Crystal & Space group & System & Functional & Remark & Result & lab value \\
\hline
tetragonal CuAlI4 (copper aluminum iodide) & I-4 & point defect Si_Al, 1 in 5 & DFT (PBEsol) & - & total spin moment per cell 1 Bohr magnetons; max. atomic spin moment ms 0.213 Bohr magnetons & - \\
trigonal In5AlN5As & P3m1 & point defect Zn_Al, 1 in 4 & DFT (PBEsol) & doubtful & substitutional energy 1.98 eV & - \\
MnRh2Ga & Fm-3m & Cu substituting for Mn, 1 in 8 & r2SCAN+rVV10 & - & near-Fermi-level density of states (DOS, window half-width ≈ 0.4 eV) 0.558 states/eV per atom; spin polarization near the Fermi level 51.55 %; total spin moment per cell 31.54 Bohr magnetons; max. atomic spin moment ms 3.848 Bohr magnetons & - \\
rhombohedral MgSnIn4Se8 (magnesium tin indium selenide) & R3m & neutral point defect Sn_Se (next to 3 In and 1 Mg), 28-atom cell, from the pure elements & optPBE-vdW & doubtful: it includes the strain energy of another functional's geometry & formation enthalpy 2.31 eV & - \\
tetragonal RbKMgH4 (rubidium potassium magnesium hydride) & I4mm & (100)-oriented surface, 10.1 Å film & sX-LDA & - & ionisation energy 3.98 eV & - \\
hexagonal Y-Sn compound Y5Sn3 & P63/mcm & point defect Sb_Sn, 1 in 12 & PET-OMat-S (machine-learned potential) & - & substitutional energy -0.50 eV & - \\
tetragonal SnS (tin sulfide) & I4/m & (100)-oriented surface, 16.6 Å film & MS0 & - & electron affinity (EA) 3.80 eV & SnS (orthorhombic (GeS-type, Pnma)): electron affinity 3.78 eV ((100) face, photoemission plus optical absorption) \\
stannite Cu2HgSiTe4(100) surface & I-42m & 15.2 Å film & HSE12 & - & calculated energy band gap 0.48 eV & - \\
U2Ir2Sn & P4/mbm & neutral Ir-on-Sn antisite, 30-atom cell & DFT (r2SCAN) & - & near-Fermi-level density of states (DOS, window half-width ≈ 0.4 eV) 1.294 states/eV per atom; spin polarization near the Fermi level 51.30 %; total spin moment per cell 19.98 Bohr magnetons; max. atomic spin moment ms 1.781 Bohr magnetons & - \\
Nb3N2 & R-3c & - & HSE12s & - & near-Fermi-level density of states (DOS, window half-width ≈ 0.4 eV) 0.368 states/eV per atom & - \\
tetragonal CaIr4Si2 (calcium iridium silicide) & P42/mnm & - & hybrid DFT (HSE06) & - & near-Fermi-level density of states (DOS, window half-width ≈ 0.4 eV) 0.381 states/eV per atom & - \\
tetragonal Hf-Fe-In compound Hf2FeIn(110) surface & P4/mmm & 6.4 Å film & hybrid DFT (HSE06) & - & electron work function 4.21 eV & - \\
monoclinic Ti-V-Pd compound TiVPd4 & C2/m & - & hybrid DFT (HSE06) & - & calculated energy band gap 0.00 eV & - \\
tetragonal ZrS (zirconium sulfide) & P4/nmm & point defect Mg_Zr, 25% Mg & GFN1-xTB (tight binding) & doubtful: it relaxed to a cell whose proportions differ from the given one's by over 8% & near-Fermi-level density of states (DOS, window half-width ≈ 0.4 eV) 2.952 states/eV per atom & - \\
Pb2ZrNbO6 & R3m & Bi substituting for Pb (site 1 of 2), 1 in 8 & DFT (r2SCAN) & - & lattice parameter a 5.859 Å; unit-cell edge length c 14.19 Å; ⟨dNN⟩ (dopant site, 3-fold coordination) 3.003 Å; relative change in volume per atom -0.121 % & - \\
cubic Ti-Rh-Al compound Ti6Rh7Al16 & Fm-3m & - & DFT (LDA) & - & ΔHf -0.76 eV atom⁻¹ & - \\
monoclinic Mo2AsP2 & Cm & - & DFT (LDA) & doubtful: it includes the strain energy of another functional's geometry & ΔHf -0.47 eV atom⁻¹ & - \\
trigonal TiNb3C2As2(11-20) surface & P3m1 & 4.9 Å film & DFT (PBEsol) & - & calculated energy band gap 0.00 eV & - \\
PbSn3Se4 & Cmmm & neutral Pb-on-Sn antisite (site 1 of 2), 32-atom cell, from the pure elements & DFT (r2SCAN) & - & formation enthalpy -0.52 eV & - \\
monoclinic Cs5F4Cl & C2/m & neutral point defect V_F (site 1 of 2), 30-atom cell & DFT (PBEsol) & - & avg. 1NN radial relaxation around the defect (+ outward, − inward) 0.157 Å; maximum host-atom displacement 0.199 Å & - \\
trigonal Fe5Ge (iron germanide) & P-3m1 & - & DFT (PBEsol) & - & volume 11.1 Å^3/atom & - \\
Ni5Si & Pmmn & (010) surface, 10.9 Å film & DFT (r2SCAN) & - & surface energy 2.43 J/m² & - \\
tetragonal Sc-Zr-Ti-Al compound ScZrTiAl & P4/nmm & neutral point defect Zr_Ti, 32-atom cell & DFT (r2SCAN) & - & avg. 1NN radial relaxation around the defect (+ outward, − inward) 0.045 Å; maximum host-atom displacement 0.061 Å & - \\
Cr3Si-type Nb3Si & - & point defect Bi_Si, 1 in 16 & DFT (LDA) & - & near-Fermi-level density of states (DOS, window half-width ≈ 0.4 eV) 1.053 states/eV per atom & - \\
monoclinic Mo-Ru-Co compound Mo2Ru3Co & Cm & - & DFT (r2SCAN) & - & lattice parameter a 4.711 Å; unit-cell parameter b 2.717 Å; unit-cell edge length c 12.95 Å; ρ_calc 11.10 g/cm^3; avg. NN distance rNN 2.638 Å; mean separation ⟨d⟩ between cobalt and its 12 closest neighbors 2.662 Å & - \\
cubic PdNiSb (palladium nickel antimonide) & F-43m & (110)-oriented surface, 8.3 Å film & WC & doubtful: it includes the strain energy of another functional's geometry & surface energy 1.34 J/m² & - \\
tetragonal SrMgGaGe2 (strontium magnesium gallium germanide) & I-4m2 & (100)-oriented surface, 8.6 Å film & PET-MAD-S 1.6 (machine-learned potential) & - & surface energy 0.82 J/m² & - \\
tetragonal ThRh2B2C & I4/mmm & - & MACE-MPA-0 (machine-learned potential) & - & elastic stiffness constant C44 40.11 GPa; ν (Hill average) 0.346; longitudinal acoustic velocity (polycrystalline average) 5.283 km/s; polycrystalline transverse sound velocity 2.562 km/s; Debye temperature derived from elastic moduli 365.2 K & - \\
orthorhombic AgBi3O4Br2 & Amm2 & point defect Pb_Bi (site 2 of 3), 1 in 9 & DFT (PBEsol) & doubtful: it relaxed to a cell whose proportions differ from the given one's by over 8% & substitutional energy 1.04 eV & - \\
orthorhombic Co-Pt-Ni compound CoPt5Ni6(001) surface & Immm & 16.8 Å film & DFT (r2SCAN) & - & magnetic moment per atom 0.76 μ_B/atom & - \\
tetragonal Zr-Nb-Ru compound ZrNbRu2 & P4/mmm & neutral point defect Nb_Ru, 32-atom cell & DFT (PBEsol) & - & near-Fermi-level density of states (DOS, window half-width ≈ 0.4 eV) 0.784 states/eV per atom & - \\
monoclinic Al8As3Sb5 & Pm & - & DFT (r2SCAN) & - & calculated largest energy gap near the Fermi level 1.140 eV; calculated occupied-unoccupied gap 1.140 eV & - \\